crystal	symmetry	system	method	remark	result	experiment
body-centered cubic elemental potassium	-	-	DFT (PBEsol)	doubtful	volume 70.7 Å³/atom	volume 75.62 Å³/atom (diffraction)
W2SSeTe2	P3m1	point defect Br_Se, 1 in every 4 substituted	r2SCAN+D3(BJ)	-	calculated widest gap near the Fermi level 0.425 eV; calculated gap between filled and empty levels 0.000 eV	-
LiNa3Cl4	Pm-3m	-	DFT (PBEsol)	-	density 2.170 g/cm³; mean distance to the nearest neighbour 2.751 Å; lattice constant a 5.502 Å; mean distance from Li to its 6 nearest neighbours 2.751 Å; mean distance from Na to its 6 nearest neighbours 2.751 Å	-
SiSn	Ama2	point defect Al_Si (3-fold site), 1 in every 16 substituted	PET-MAD-S 1.6 (machine-learned potential)	-	substitution energy -0.45 eV	-
PtPdGeSi	Pmn21	(100) surface, 3.6 Å film	WC	-	surface energy 1.31 J/m2	-
MoNbB4	Immm	-	PET-OMAD-S (machine-learned potential)	-	shear modulus (Hill average) 178.1 GPa; Young's modulus (Hill average) 438.9 GPa; highest zone-centre vibration of the computed cell 821.1 cm⁻¹; energy of mixing from NbB2 and MoB2 in the P6/mmm structure 5.203 meV/atom; Poisson's ratio (Hill average) 0.232; longitudinal speed of sound in a polycrystal 8.387 km/s	-
In5GaP3As3	P31m	-	DFT (PBE)	-	bulk modulus 55 GPa	-
WSSe	-	sheet	RPBE	doubtful	ionization energy 4.86 eV	-
GaAlN2	R-3m	point defect V_Ga×, 28-atom supercell, referenced to the pure elements	r2SCAN+rVV10	doubtful: it includes the strain energy of another functional's geometry	formation energy 5.31 eV	-
B2 nickel monoaluminide(110) slab	Pm-3m	10.1 Å thin film	DFT (PBEsol)	-	density of states within about 0.2 eV of the Fermi level 0.493 states/eV per atom	-
In3GaO6	R3	-	MS2	doubtful: it includes the strain energy of another functional's geometry	formation energy -1.68 eV/atom	-
r-boron nitride	-	ultrathin sheet, layer count 4	MS2	-	hole mass (harmonic mean over directions) 1.173 m_e	-
Al2Cu2Pt	-	thin (001)-oriented layer, thickness ≈ 13 Å, indexed as {110} in the underlying tetragonal cell, Ag substituted for the outermost Cu	DFT (PBE)	-	density of states within about 0.2 eV of the Fermi level 0.318 states/eV per atom	-
Si5C	P3m1	point defect P_C, 1 in every 4 substituted	DFT (r2SCAN)	doubtful: it includes the strain energy of another functional's geometry	substitution energy -1.99 eV	-
Au2Pb	Fd-3m	Al substituting for Pb, 1 in 8	DFT (PBEsol)	-	substitution energy 0.63 eV	-
Hf2Ge	I4/mcm	-	DFT (PBEsol)	-	volume 18.7 Å³/atom	-
Sn2HfSSe5	Cm	ultrathin sheet, 1-layer-thick film	PBE+D3(BJ)	-	formation energy -0.59 eV/atom	-
AlMoB MAB phase(001) slab	-	7.7 Å thin film	WC	doubtful: it includes the strain energy of another functional's geometry	surface energy 3.12 J/m2	-
KI (potassium iodide)	Fm-3m	(001) face, 14.0 Å thin film	DFT (LDA)	-	ionization energy 5.89 eV	KI (Fm-3m): ionisation energy 7.19 eV (photoelectric threshold)
GeBi2S2Te2	-	Br substituting for S (6-fold site) in a sheet, 1 in 8	DFT (PBEsol)	-	substitution energy 0.36 eV	-
WSeTe	R3m	sheet, 1 layer	r2SCAN+D3(BJ)	-	calculated smallest direct gap 1.482 eV	-
Eu4SeS3	Pm-3m	-	DFT (PBEsol)	doubtful	density of states within about 0.4 eV of the Fermi level 0.928 states/eV per atom; spin polarisation near the Fermi level 80.88 %	-
HfZrO4 (hafnium zirconate)	P21/c	(001) face, 10.7 Å thin film	DFT (PBE)	doubtful: it includes the strain energy of another functional's geometry	surface energy 1.30 J/m2	-
SnSi3(11-20) slab	R3m	12.2-Å-thick slab passivated with hydrogen	DFT (PBE)	-	ionization energy 4.54 eV	-
TlAs(110) slab	F-43m	13.5 Å thin film	DFT (r2SCAN)	-	electron affinity 4.73 eV	-
TiHfGeSi3	C2	-	LAK	-	calculated band gap 0.00 eV	-
zinc blende SiGe(110) slab	-	9.8-Å-thick slab passivated with hydrogen	DFT (PBE)	-	ionization energy 4.26 eV	-
Al5PSb2As2	Cm	-	PBE0@PBE	-	calculated band gap 2.08 eV	-
rock salt hafnium(IV) carbide(001) slab	Fm-3m	13.8 Å thin film	DFT (PBE)	-	work function 4.02 eV	HfC (Fm-3m): work function 3.3 eV (approximate value)
WIrO5(110) slab	Amm2	4.1 Å thin film	DFT (PBE)	-	density of states within about 0.2 eV of the Fermi level 0.399 states/eV per atom	-
AlGaNP(010) slab	Cm	3.5 Å thin film	HSE06@PBE	-	calculated band gap 3.63 eV	-
AlSc2N3	C2/m	point defect Al_Sc× (site 1 of 2), 24-atom supercell, referenced to the pure elements	DFT (r2SCAN)	doubtful: it includes the strain energy of another functional's geometry	formation energy 1.34 eV	-